| Formula | Symmetry | Method | Remark | Highest Γ-point phonon frequency [cm-1] | lab value |
|---|---|---|---|---|---|
| InAl2As3 | Cc | r²SCANh | without LO-TO splitting | 364 | - |
| In2S3 (indium(III) sulfide) | I41md, tetragonal | r²SCAN+rVV10 | without LO-TO splitting | 359 | In2S3 (beta, I41/amd): highest zone-centre phonon = 368 cm⁻¹ (300 K, Raman) |
| Cd2MnTe3 | P3m1, trigonal | r²SCAN+rVV10 | without LO-TO splitting | 193 | - |
| FeTiO3 | P-1 | r²SCAN+U | without LO-TO splitting | 688 | FeTiO3 (ilmenite, R-3): highest zone-centre phonon = 681.7 cm⁻¹ (300 K, Raman spectroscopy) |
| Li3O12V4 | P1, triclinic | r2SCAN | without LO-TO splitting | 985 | - |
| ordered Ga0.5Al0.5Te | P-6m2, hexagonal | r²SCAN+rVV10 | without LO-TO splitting | 438 | - |
| hexagonal perovskite Ba5O15Ta4 | - | HSE06 | without LO-TO splitting | 878 | - |
| F4NaTi | Pbcn, orthorhombic | r²SCAN+U | without LO-TO splitting | 676 | - |